Calculated properties

Within DFT-r2SCAN, monoclinic Bi₆HfO₁₆P₂ (C2) is found to have a stiffness matrix element C46 of 1.8 GPa.

rhombohedral CoCr₂MnO₆ (R3) was studied in r2SCAN+U and HSE06, where its stiffness matrix element C11 equals 371 GPa, its stiffness matrix element C12 equals 156 GPa, its stiffness matrix element C13 equals 148 GPa, its stiffness matrix element C33 equals 331 GPa, its stiffness matrix element C44 equals 117 GPa and its stiffness matrix element C14 equals -2.8 GPa.

Li4Be3(PO4)3Br (P-43n) was studied in DFT-r2SCAN, where its stiffness matrix element C11 equals 123 GPa, its stiffness matrix element C12 equals 48.6 GPa and its stiffness matrix element C44 equals 54.1 GPa.

Within r2SCAN+rVV10 and r2SCAN, orthorhombic Se (selenium) (C222₁) is found to have a stiffness matrix element C44 of 13.8 GPa, a stiffness matrix element C55 of 3.1 GPa and a stiffness matrix element C66 of 4.0 GPa.

Ag2CdSiTe3S (Cm) was studied in r2SCAN+rVV10 and r2SCAN, where its stiffness matrix element C11 equals 68.9 GPa, its stiffness matrix element C12 equals 30.8 GPa, its stiffness matrix element C13 equals 40.4 GPa, its stiffness matrix element C22 equals 74.8 GPa, its stiffness matrix element C23 equals 41.5 GPa and its stiffness matrix element C33 equals 57.3 GPa.

Within r2SCAN+rVV10 and r2SCAN, monoclinic Ag₂In₂SSe₃ (C2) is found to have a stiffness matrix element C11 of 60.5 GPa, a stiffness matrix element C12 of 39.8 GPa, a stiffness matrix element C13 of 21.0 GPa, a stiffness matrix element C22 of 60.2 GPa, a stiffness matrix element C23 of 34.0 GPa and a stiffness matrix element C33 of 38.8 GPa.

Within r2SCAN+rVV10 and r2SCAN, monoclinic AuIn₅Te₈ (C2) is found to have a stiffness matrix element C11 of 54.7 GPa, a stiffness matrix element C12 of 24.1 GPa, a stiffness matrix element C13 of 11.2 GPa, a stiffness matrix element C22 of 41.6 GPa, a stiffness matrix element C23 of 23.8 GPa and a stiffness matrix element C33 of 54.6 GPa.

tetragonal Hf₃Ni₄Sb₄ (I4̄2m) was studied in DFT-r2SCAN, where its stiffness matrix element C11 equals 226 GPa, its stiffness matrix element C12 equals 72.6 GPa, its stiffness matrix element C13 equals 71.3 GPa, its stiffness matrix element C33 equals 219 GPa, its stiffness matrix element C44 equals 67.2 GPa and its stiffness matrix element C66 equals 73.2 GPa.

Within DFT-r2SCAN, tetragonal SSe₂TeZn₄ (I4̄2m) is found to have a stiffness matrix element C11 of 88.6 GPa, a stiffness matrix element C12 of 50.9 GPa, a stiffness matrix element C13 of 51.4 GPa, a stiffness matrix element C33 of 88.4 GPa, a stiffness matrix element C44 of 41.6 GPa and a stiffness matrix element C66 of 40.5 GPa.

Within DFT-r2SCAN, γ-triphosphorus pentanitride is found to have a stiffness matrix element C44 of 74.5 GPa, a stiffness matrix element C55 of 124 GPa and a stiffness matrix element C66 of 107 GPa.

Mg2GaPN4 (Pmn21) was studied in DFT-r2SCAN, where its stiffness matrix element C44 equals 102 GPa, its stiffness matrix element C55 equals 82.3 GPa and its stiffness matrix element C66 equals 55.0 GPa.

Within DFT-r2SCAN, α-aluminum phosphate is found to have a stiffness matrix element C11 of 67.7 GPa, a stiffness matrix element C12 of 10.7 GPa, a stiffness matrix element C13 of 13.3 GPa, a stiffness matrix element C33 of 88.6 GPa, a stiffness matrix element C44 of 44.0 GPa and a stiffness matrix element C14 of 13.1 GPa. In experiments on it, the C11 is 67 GPa (berlinite, single crystal, approximately constant field), the C12 is 9 GPa (experiment quoted from Sidek et al.), the C13 is 9.6 GPa (experiment quoted from Chang), the C33 is 87.1 GPa (experiment quoted from Sidek et al.) and the C44 is 42.9 GPa (berlinite, single crystal).